crystal & space group & system & functional & remark & net magnetic moment μ [Bohr magnetons per atom] & experimental value \\
\hline
hexagonal Mn2SbBi & P-6m2, No. 187 & (11-20)-oriented surface, 6.3 Å thin film & DFT (PBE) & - & 1.80 & - \\
tetragonal CuNi3 & I4/mmm, No. 139 & (100)-oriented surface, 5.3 Å thin film & DFT (PBE) & - & 0.48 & - \\
monoclinic FeCo & P21/m, No. 11 & (010)-oriented surface, 12.0 Å thin film & DFT (PBE) & - & 2.27 & - \\
Co & - & slab cut parallel to the (0001) plane, ~8 Å thick, outermost Co replaced by Ir & DFT (PBEsol) & - & 0.92 & - \\
rutile MoO2 & P42/mnm & - & DFT-LDA & - & 0.00 & - \\
monoclinic MnTaGe4 & C2/m, No. 12 & (100)-oriented surface, 8.2 Å thin film & DFT (PBEsol) & - & 0.30 & - \\
MnCoFe4O8 & F-43m & - & DFT (PBEsol) & doubtful & 0.86 & Co0.5Mn0.5Fe2O4 (Fd-3m): saturation moment per atom 0.53 μB (nanostructure, 4.2 K, VSM to 12 T) \\
Zr2VWS8 & - & sheet & DFT (PBEsol) & not the ground state; doubtful & 0.12 & - \\
Co3Pd & Imm2 & - & DFT (PBEsol) & - & 1.42 & - \\
HoS & Fm-3m & - & DFT (PBE) & - & 1.71 & - \\
cubic Mn4ZnCaSe8 & F-43m, No. 216 & - & DFT (PBEsol) & not the ground state & 1.14 & - \\
bcc Fe & Im-3m & (001) surface, 15.6 Å film & DFT (PBE) & - & 2.42 & - \\
CrSb2 & Pnnm & (001) surface, 4.7 Å film & r2SCAN meta-GGA & not the ground state & 1.14 & - \\
cubic PdCo & Fd-3m, No. 227 & (001)-oriented surface, 7.5 Å thin film & DFT (PBE) & - & 1.13 & - \\
Fe2SeTe & Pmmn & (100) surface, 7.8 Å film & DFT-LDA & - & 0.53 & - \\
D019 WCo3 & P63/mmc & (0001) surface, 4.0 Å film & DFT (PBE) & - & 0.48 & - \\
orthorhombic Sn2CdMnCu4S8 & Amm2, No. 38 & - & RPBE & - & 0.31 & - \\
cubic TiCo & Pm-3m, No. 221 & (110)-oriented surface, 16.6 Å thin film & DFT (PBEsol) & doubtful & 0.18 & - \\
olivine MnLiAsO4 & - & - & PBE+U & not the ground state & 0.71 & - \\
L12 Fe3Pt & Pm-3m & - & DFT (PBE) & - & 2.09 & Fe0.75Pt0.25 (alloy, Fm-3m): saturation moment per atom 2.2 μB (magnetization) \\
CrBr3 & R-3 & sheet, 2 layers & HSE06 hybrid DFT & - & 0.75 & - \\
TiVO4 & Pmn21 & (100) surface, 7.4 Å film & PBEsol+U & - & 0.17 & - \\
Cr3Si & Fm-3m & (110) surface, 4.0 Å film & r2SCAN meta-GGA & doubtful & 0.65 & - \\
orthorhombic CrTiO4 & Cmmm, No. 65 & (010)-oriented surface, 13.0 Å thin film & WC & - & 0.33 & - \\
trigonal Cu3PtNi2Ir3 & P31m, No. 157 & - & SCAN & - & 0.27 & - \\
trigonal LaGdO3 & P3m1, No. 156 & (11-20)-oriented surface, 5.7 Å thin film & DFT (PBEsol) & - & 1.40 & - \\
Ti3Hf & - & slab cut parallel to the (0001) plane, ~9 Å thick, outermost Hf replaced by Al & DFT-LDA & - & 0.06 & - \\
monoclinic SnVS4 & P2/m, No. 10 & two-dimensional structure, 2 ML & PBE+D3(BJ) & doubtful: the cells may differ in a second way, such as a distortion that only some of them made, so their differences needn't come from the stated change & 0.12 & - \\
tetragonal Cu2AuTi & P4/mmm, No. 123 & (110)-oriented surface, 4.5 Å thin film & DFT (PBEsol) & - & 0.10 & - \\
FeCoPtNi & P4mm & (110) surface, 3.7 Å film & DFT-LDA & doubtful & 1.47 & - \\
L10 FeNi & P4/mmm, No. 123 & (101)-oriented surface, 10.3 Å thin film & revPBE & - & 1.69 & - \\
trigonal Fe2Si & P-3m1, No. 164 & (10-10)-oriented surface, 13.6 Å thin film & DFT (PBE) & - & 0.94 & - \\